{"formula": "VNbO4", "sg": "I-4m2", "case": "(100) surface, 7.7 Å film", "xc": "DFT-PBE", "magnetization M [μB per atom]": 0.32}
{"formula": "Cs2TiPCl", "sg": "#187", "case": "(11-20)-oriented surface, 6.4 Å film", "xc": "hybrid DFT (HSE06)", "magnetization M [μB per atom]": 0.13}
{"formula": "PdPt2Co3O6", "sg": "C2/m", "case": "(010) surface, 4.2 Å film", "xc": "DFT (LDA)", "magnetization M [μB per atom]": 0.27}
{"formula": "beta-iron monoboride", "sg": "#62", "case": "(001)-oriented surface, 5.9 Å film", "xc": "DFT-PBEsol", "magnetization M [μB per atom]": 0.87}
{"formula": "GdInN2", "sg": "R-3m", "case": "(11-20) surface, 5.2 Å film", "xc": "DFT-PBE", "magnetization M [μB per atom]": 1.74}
{"formula": "copper chromium disulfide", "sg": "#160", "case": "(11-20)-oriented surface, 6.9 Å film", "xc": "vdW-DF2", "magnetization M [μB per atom]": 0.75}
{"formula": "Co2Cu3", "sg": "Immm", "case": "(001) surface, 12.6 Å film", "xc": "DFT-PBEsol", "magnetization M [μB per atom]": 0.65}
{"formula": "nickel thiophosphate", "sg": "#12", "case": "2D sheet, 2 layers", "xc": "r2SCAN+rVV10", "remark": "not the ground state", "magnetization M [μB per atom]": 0.40}
{"formula": "Mn3Al", "sg": "#225", "case": "(110)-oriented surface, 4.0 Å film", "xc": "DFT (LDA)", "remark": "not the ground state; doubtful", "magnetization M [μB per atom]": 0.67}
{"formula": "nickel(II) tungstate", "sg": "#13", "case": "(001)-oriented surface, 4.9 Å film", "xc": "DFT (LDA)", "remark": "doubtful", "magnetization M [μB per atom]": 0.33}
{"formula": "Ti3VO8", "sg": "#21", "xc": "DFT-PBEsol", "magnetization M [μB per atom]": 0.08}
{"formula": "nickel monoxide", "case": "slab model of the (001) surface, about 8 Å thick", "xc": "DFT-PBEsol", "remark": "not the ground state", "magnetization M [μB per atom]": 0.83}
{"formula": "MnCoPdNi", "sg": "Pmm2", "case": "(110) surface, 4.3 Å film", "xc": "DFT-PBE", "magnetization M [μB per atom]": 1.69}
{"formula": "L12 MnPt3", "xc": "DFT-PBE", "magnetization M [μB per atom]": 1.06, "experimental value": "saturation moment per atom 1.01 μB"}
{"formula": "CoCu3", "sg": "Cmcm", "case": "(001) surface, 3.5 Å film", "xc": "DFT-PBE", "magnetization M [μB per atom]": 0.41}
{"formula": "Fe2CoCu", "sg": "Pmmm", "case": "(110) surface, 8.0 Å film", "xc": "DFT (LDA)", "remark": "doubtful", "magnetization M [μB per atom]": 1.58}
{"formula": "Co3Ge2", "sg": "P-6m2", "case": "(11-20) surface, 7.9 Å film", "xc": "r2SCAN+rVV10", "magnetization M [μB per atom]": 0.81}
{"formula": "FeCu", "sg": "#123", "xc": "DFT-PBE", "magnetization M [μB per atom]": 1.28, "experimental value": "FeCu (alloy, Fm-3m): saturation moment per atom 1.162 μB (0 K, saturation magnetization)"}
{"formula": "MnZnS2", "sg": "#123", "xc": "DFT (r2SCAN)", "magnetization M [μB per atom]": 1.19}
{"formula": "TiTaCoAl3", "sg": "Amm2", "case": "(010) surface, 3.8 Å film", "xc": "DFT-PBEsol", "magnetization M [μB per atom]": 0.00}
{"formula": "1T-chromium ditelluride", "case": "2D sheet, 4 layers", "xc": "DFT (LDA)", "magnetization M [μB per atom]": 0.81}
{"formula": "cobalt", "sg": "#225", "xc": "DFT (LDA)", "magnetization M [μB per atom]": 1.57, "experimental value": "saturation moment per atom 1.7 μB (fcc, bulk phase value)"}
{"formula": "FePd3", "sg": "#47", "case": "(110)-oriented surface, 8.9 Å film", "xc": "DFT-PBE", "magnetization M [μB per atom]": 1.03}
{"formula": "RhCo4", "sg": "I4/m", "case": "(110) surface, 7.9 Å film", "xc": "DFT (r2SCAN)", "magnetization M [μB per atom]": 1.72}